{"formula": "orthorhombic K2Li2TiTe4", "sg": "C222", "xc": "DD-RSH-CAM", "theoretical smallest direct gap [eV]": 2.586}
{"formula": "orthorhombic Mg3CdO4", "sg": "Pmmm", "case": "+0.75% uniaxial strain along [100]", "xc": "r2SCAN+D3(BJ)", "remark": "without LO-TO splitting", "highest zone-center phonon frequency [cm⁻¹]": 594}
{"formula": "triclinic GaPO2Se2", "sg": "P1", "xc": "r2SCAN+D3(BJ)-ATM", "remark": "doubtful: it includes the strain energy of another functional's geometry", "formation energy [eV per atom]": -1.22}
{"formula": "tetragonal TiWAl", "sg": "I4mm", "xc": "DFT (PBEsol)", "resistivity times mean free path, ρλ (mean over directions) [10⁻¹⁶ Ω m²]": 11.23, "resistivity times mean free path, ρλ (in the basal plane) [10⁻¹⁶ Ω m²]": 8.959, "resistivity times mean free path, ρλ (along c) [10⁻¹⁶ Ω m²]": 22.84, "Poisson's ratio (Hill average)": 0.383}
{"formula": "hexagonal Hf2AlO", "sg": "P63/mmc", "case": "on the lattice of Ti2AlO", "xc": "SCAN", "density of states within about 0.2 eV of the Fermi level [states/eV per atom]": 0.389}
{"formula": "tetragonal PbGe2", "sg": "I41/amd", "xc": "PET-MAD-S 1.6 (machine-learned potential)", "remark": "without LO-TO splitting", "highest zone-center phonon frequency [cm⁻¹]": 239}
{"formula": "rhombohedral CsTlO2", "sg": "R3m", "xc": "DFT (PBEsol)", "remark": "without LO-TO splitting", "highest zone-center phonon frequency [cm⁻¹]": 399}
{"formula": "cubic BaSrAl4", "sg": "F-43m", "xc": "r2SCAN meta-GGA", "volume [Å³ per atom]": 24.6}
{"formula": "cubic In4SbP3", "sg": "P-43m", "xc": "DFT (PBEsol)", "formation energy [eV per atom]": -0.13}
{"formula": "MgNbGa2", "sg": "P4/mmm", "xc": "DFT-LDA", "volume [Å³ per atom]": 15.8}
{"formula": "Cu2Ga2STe3", "sg": "C2", "case": "+1% biaxial strain in the (001) plane", "xc": "r2SCAN+SOC", "theoretical band gap [eV]": 0.60}
{"formula": "Tl2SnTe", "sg": "I-42d", "xc": "HSE06 hybrid DFT", "formation energy [eV per atom]": 0.00}
{"formula": "La2SnN", "sg": "R-3m", "xc": "r2SCAN meta-GGA", "density [g/cm³]": 6.730, "mean distance to the nearest neighbour [Å]": 2.821, "lattice constant a [Å]": 3.779, "lattice constant c [Å]": 24.58, "mean distance from the La site to its 3 nearest neighbours [Å]": 2.616}
{"formula": "monoclinic HgSb2Te2Cl2", "sg": "C2/m", "xc": "DFT (PBEsol)", "bulk modulus [GPa]": 20}
{"formula": "rhombohedral In3Al2As5", "sg": "R3m", "xc": "HSE06 hybrid DFT", "volume [Å³ per atom]": 26.2}
{"formula": "Cs2NaAlCl6", "sg": "Fm-3m", "xc": "PET-MAD-S 1.6 (machine-learned potential)", "mean lattice thermal conductivity at 300 K [W/(m K)]": 0.967, "mean lattice thermal conductivity at 300 K with a single isotope of each element [W/(m K)]": 0.968}
{"formula": "orthorhombic Y2Ru2Zn", "sg": "Immm", "xc": "MACE-MPA-0 (machine-learned potential)", "volume [Å³ per atom]": 20.3}
{"formula": "triclinic KSnS3", "sg": "P-1", "case": "-3% biaxial strain in the (001) plane", "xc": "r2SCAN+D3(BJ)-ATM", "theoretical band gap [eV]": 1.59}
{"formula": "tetragonal FePt2Ni", "sg": "P4/mmm", "case": "-2.25% uniaxial strain along [001], other dimensions held", "xc": "DFT (PBEsol)", "density of states within about 0.2 eV of the Fermi level [states/eV per atom]": 0.881, "mean Fermi velocity [10⁵ m/s]": 3.277, "spin polarisation near the Fermi level [%]": -54.35, "largest spin moment on one atom [μB]": 3.133, "energy relative to the unstrained cell [meV/atom]": 7.081, "uniaxial stress, positive in tension [GPa]": -7.751}
{"formula": "tetragonal KRb3Sr4Bi4", "sg": "I4mm", "xc": "MACE-MPA-0 (machine-learned potential)", "shear modulus (Hill average) [GPa]": 6.09, "Young's modulus (Hill average) [GPa]": 15.69, "highest zone-centre vibration of the computed cell [cm⁻¹]": 126.8, "energy of mixing from RbSrBi and KSrBi in the P4/nmm structure [meV/atom]": 1.511, "Poisson's ratio (Hill average)": 0.288, "longitudinal speed of sound in a polycrystal [km/s]": 2.152}
{"formula": "tetragonal CuAuMnGeSe4", "sg": "I-4", "xc": "PBEsol+SOC", "density of states within about 0.4 eV of the Fermi level [states/eV per atom]": 0.201, "largest spin moment on one atom [μB]": 4.169, "largest orbital moment on one atom, in size [μB]": 0.012}
{"formula": "hexagonal PF5", "sg": "P63/mmc", "case": "at 0.5 GPa", "xc": "rVV10", "remark": "without LO-TO splitting", "highest zone-center phonon frequency [cm⁻¹]": 934}
{"formula": "orthorhombic Pt4AgCu5", "sg": "Pmmm", "xc": "r2SCAN meta-GGA", "lattice constant a [Å]": 2.762, "lattice constant b [Å]": 3.560, "lattice constant c [Å]": 13.88, "density [g/cm³]": 14.67, "mean distance to the nearest neighbour [Å]": 2.633, "mean distance from Cu to its 12 nearest neighbours [Å]": 2.688}
{"formula": "orthorhombic BeGePAs", "sg": "I212121", "xc": "PET-MAD-S 1.6 (machine-learned potential)", "volume [Å³ per atom]": 18.7}
{"formula": "hexagonal ScZrN", "sg": "P-6m2", "xc": "HSE06 hybrid DFT", "lowest optical phonon at the zone centre (negative if imaginary) [cm⁻¹]": 50.75}
{"formula": "wurtzite MgSe", "sg": "P63mc", "xc": "PET-OMat-S (machine-learned potential)", "remark": "without LO-TO splitting", "highest zone-center phonon frequency [cm⁻¹]": 283}
{"formula": "rhombohedral CaNi4O8", "sg": "R-3m", "case": "-0.5% uniaxial strain along [0001]", "xc": "r2SCAN meta-GGA", "lattice constant a [Å]": 5.661, "lattice constant c [Å]": 16.61, "density [g/cm³]": 4.354, "mean distance to the nearest neighbour [Å]": 1.919, "shortest distance from Ca to its first shell of neighbours [Å]": 2.356, "longest distance from Ca to its first shell of neighbours [Å]": 2.356}
{"formula": "orthorhombic La2PdCu3", "sg": "Pmm2", "xc": "r2SCAN meta-GGA", "volume [Å³ per atom]": 21.1}
{"formula": "WGeSi", "sg": "F222", "xc": "r2SCAN meta-GGA", "density [g/cm³]": 11.08, "mean distance to the nearest neighbour [Å]": 2.625, "lattice constant a [Å]": 4.661, "lattice constant b [Å]": 8.102, "lattice constant c [Å]": 9.038, "mean distance from the W site to its 10 nearest neighbours [Å]": 2.672}
{"formula": "monoclinic MgSiO3", "sg": "C2/m", "xc": "rigid-ion Morse (force field)", "shear modulus (Hill average) [GPa]": 81.21, "Young's modulus (Hill average) [GPa]": 205.2, "Poisson's ratio (Hill average)": 0.264, "longitudinal speed of sound in a polycrystal [km/s]": 8.778, "transverse speed of sound in a polycrystal [km/s]": 4.973, "elastic Debye temperature [K]": 760.3, "measured": "MgSiO3 (Pnma): transverse speed of sound = 6.56 km/s (isotropic average of Brillouin elastic constants); MgSiO3 (enstatite, Pbca): Debye temperature = 734 K (298 K, from elastic constants); MgSiO3 (orthorhombic perovskite, Pnma): shear modulus = 184 GPa; MgSiO3 (orthorhombic): Poisson's ratio = 0.216 (single crystal, 298 K, Hill average from single-crystal elastic constants, Brillouin scattering); MgSiO3 (perovskite, Pnma): longitudinal speed of sound = 11.04 km/s (298 K, Brillouin scattering); MgSiO3 (phase not stated): Young's modulus = 90 GPa (ceramic)"}
{"formula": "orthorhombic InAlGa2P4", "sg": "Amm2", "xc": "HSE06 hybrid DFT", "volume [Å³ per atom]": 21.7}
{"formula": "MgAg2SiTe4", "sg": "I-42m", "case": "-3% biaxial strain in the (100) plane", "xc": "SG4", "theoretical band gap [eV]": 0.50}